DFT results

an estimate of Ce³⁺'s light (r2SCAN+U ΔSCF and a learned potential's force constants, scaled to measurement) run on BaCa2Si3O9 [P-1] finished: estimated Eem (Ce³⁺, 5d→4f) = 3.53 eV
an estimate of Ce³⁺'s light (PBEsol ΔSCF and a learned potential's force constants, scaled to measurement) run on Ca6N2Te3 [R-3c] finished: estimated Eem (Ce³⁺, 5d→4f) = 1.48 eV
an estimate of Ce³⁺'s light (r2SCAN+U ΔSCF and a learned potential's force constants, scaled to measurement) run on Ac3Al5O12 [Ia-3d] finished: estimated Eem (Ce³⁺, 5d→4f) = 2.20 eV
an estimate of Ce³⁺'s light (r2SCAN+U ΔSCF and a learned potential's force constants, scaled to measurement) run on double perovskite La2MgSnO6 finished: estimated Eem (Ce³⁺, 5d→4f) = 3.49 eV
an estimate of Ce³⁺'s light (r2SCAN+U ΔSCF and a learned potential's force constants, scaled to measurement) run on BaGe4O9 [P321] finished: estimated Eem (Ce³⁺, 5d→4f) = 3.84 eV
an estimate of Ce³⁺'s light (r2SCAN+U ΔSCF and a learned potential's force constants, scaled to measurement) run on CaLu2O4 [Pnma] finished: estimated Eem (Ce³⁺, 5d→4f) = 2.49 eV
an estimate of Ce³⁺'s light (r2SCAN+U ΔSCF and a learned potential's force constants, scaled to measurement) run on Sr3SiO5 [I4/mcm] finished: estimated Eem (Ce³⁺, 5d→4f) = 2.43 eV
an estimate of Ce³⁺'s light (PBEsol ΔSCF and a learned potential's force constants, scaled to measurement) run on RbYO2 [R-3m] finished: estimated Eem (Ce³⁺, 5d→4f) = 2.05 eV
an estimate of Ce³⁺'s light (r2SCAN+U ΔSCF and a learned potential's force constants, scaled to measurement) run on KNa2GdI6 [C2] finished: estimated Eem (Ce³⁺, 5d→4f) = 3.10 eV
an estimate of Ce³⁺'s light (PBEsol ΔSCF and a learned potential's force constants, scaled to measurement) run on La3AcO4Cl4 [Pmm2] finished: estimated Eem (Ce³⁺, 5d→4f) = 3.44 eV
an estimate of Ce³⁺'s light (r2SCAN+U ΔSCF and a learned potential's force constants, scaled to measurement) run on Lu2GeO5 [C2/c] finished: estimated Eem (Ce³⁺, 5d→4f) = 2.90 eV
an estimate of Ce³⁺'s light (r2SCAN+U ΔSCF and a learned potential's force constants, scaled to measurement) run on KBaPS4 [Pnma] finished: estimated Eem (Ce³⁺, 5d→4f) = 2.98 eV
an estimate of Ce³⁺'s light (r2SCAN+U ΔSCF and a learned potential's force constants, scaled to measurement) run on Sr3Ga3Ge2NbO14 [P321] finished: estimated Eem (Ce³⁺, 5d→4f) = 3.19 eV
an estimate of Ce³⁺'s light (PBEsol ΔSCF and a learned potential's force constants, scaled to measurement) run on Sr3Ga3SbSi2O14 [P321] finished: estimated Eem (Ce³⁺, 5d→4f) = 3.20 eV
an estimate of Ce³⁺'s light (r2SCAN+U ΔSCF and a learned potential's force constants, scaled to measurement) run on LaMgAl3O7 [Cmm2] finished: estimated Eem (Ce³⁺, 5d→4f) = 3.12 eV
an estimate of Ce³⁺'s light (r2SCAN+U ΔSCF and a learned potential's force constants, scaled to measurement) run on SrLaAlO4 [P212121] finished: estimated Eem (Ce³⁺, 5d→4f) = 3.15 eV
an estimate of Ce³⁺'s light (r2SCAN+U ΔSCF and a learned potential's force constants, scaled to measurement) run on KLuMgSe3 [Cmcm] finished: estimated Eem (Ce³⁺, 5d→4f) = 2.48 eV
an estimate of Ce³⁺'s light (r2SCAN+U ΔSCF and a learned potential's force constants, scaled to measurement) run on BaLaAlO4 [P2_12_12_1] finished: estimated Eem (Ce³⁺, 5d→4f) = 2.92 eV
an estimate of Ce³⁺'s light (PBEsol ΔSCF and a learned potential's force constants, scaled to measurement) run on NaBa4Al2B8O18Br3 [P4_2nm] finished: estimated Eem (Ce³⁺, 5d→4f) = 3.65 eV
an estimate of Ce³⁺'s light (r2SCAN+U ΔSCF and a learned potential's force constants, scaled to measurement) run on Na3GdI6 [C2] finished: estimated Eem (Ce³⁺, 5d→4f) = 3.07 eV
an estimate of Ce³⁺'s light (r2SCAN+U ΔSCF and a learned potential's force constants, scaled to measurement) run on BaAl2O(BO3)2 [R32] finished: estimated Eem (Ce³⁺, 5d→4f) = 4.14 eV
an estimate of Ce³⁺'s light (PBEsol ΔSCF and a learned potential's force constants, scaled to measurement) run on YScO3 [Ibca] finished: estimated Eem (Ce³⁺, 5d→4f) = 2.42 eV
an estimate of Ce³⁺'s light (r2SCAN+U ΔSCF and a learned potential's force constants, scaled to measurement) run on Lu(SeO3)Cl [Pnma] finished: estimated Eem (Ce³⁺, 5d→4f) = 3.43 eV
an estimate of Ce³⁺'s light (r2SCAN+U ΔSCF and a learned potential's force constants, scaled to measurement) run on SrGaAlS4 [Fddd] finished: estimated Eem (Ce³⁺, 5d→4f) = 2.97 eV